| Compound | Symmetry | Functional | Volume [Å³ per atom] | experiment |
|---|---|---|---|---|
| ThXeO4F4 | F-43m | r2SCAN+rVV10 | 31.0 | - |
| SrBiSb (strontium bismuth antimonide) | P21/m | r²SCAN | 33.8 | - |
| Ta2Re3Si4 (tantalum rhenium silicide) | P21/c | r²SCAN | 14.5 | - |
| Hf2GeN4 | Fd-3m | r²SCAN | 12.2 | - |
| Cs2CuF6 | I4/mmm | GGA-PBE | 21.3 | Cs2CuF6 (Fm-3m): volume = 19.41 Å³/atom (diffraction) |
| LuIr3B (lutetium iridium boride) | Pm-3m | GGA-PBE | 14.8 | - |
| Cs2Pb2Te3 (cesium lead telluride) | I213 | r²SCAN | 57.5 | - |
| YCl3 (yttrium trichloride) | C2/m | GGA-PBE | 36.1 | volume = 31.05 Å³/atom (diffraction) |
| CaAlH4(BH4) | P-42m | r²SCAN | 12.4 | - |
| Ra2PbSn2S5 (radium lead tin sulfide) | Pc | r2SCAN+rVV10 | 31.1 | - |
| TlCu2GaSe4 (thallium copper gallium selenide) | I-42m | HSE | 23.9 | - |
| Hf4Ir7Si6 (hafnium iridium silicide) | Im-3m | r²SCAN | 15.2 | - |
| stannite-type Cu2FeGeS4 | - | GGA-PBE | 18.8 | volume = 18.63 Å³/atom (diffraction) |
| perovskite calcium manganese oxide | Pnma | GGA-PBE | 10.5 | - |
| Hf-Ti-Al compound HfTi2Al | Cmcm | r²SCAN | 17.8 | - |
| MnFeCu2P2 (manganese iron copper phosphide) | P4222 | r²SCAN | 13.8 | - |
| AuSbF8 | P-1 | r2SCAN+D4 | 14.7 | - |
| TlPd3Se5 (thallium palladium selenide) | P31m | r²SCAN | 21.6 | - |
| LuB3O6 | Ibam | GGA-PBE | 9.8 | - |
| Rb2ScTiCl6 | P-3m1 | r2SCAN+U | 27.4 | - |
| ThCr2Si2-type LaPd2As2 | - | r²SCAN | 19.6 | - |
| Sc2ZrAs2Se2 | P21/m | r²SCAN | 23.4 | - |
| Si(BO3)Cl | R-3 | optB86b-vdW | 16.8 | - |
| KAg2AcTe4 | I4mm | r2SCAN+rVV10 | 30.3 | - |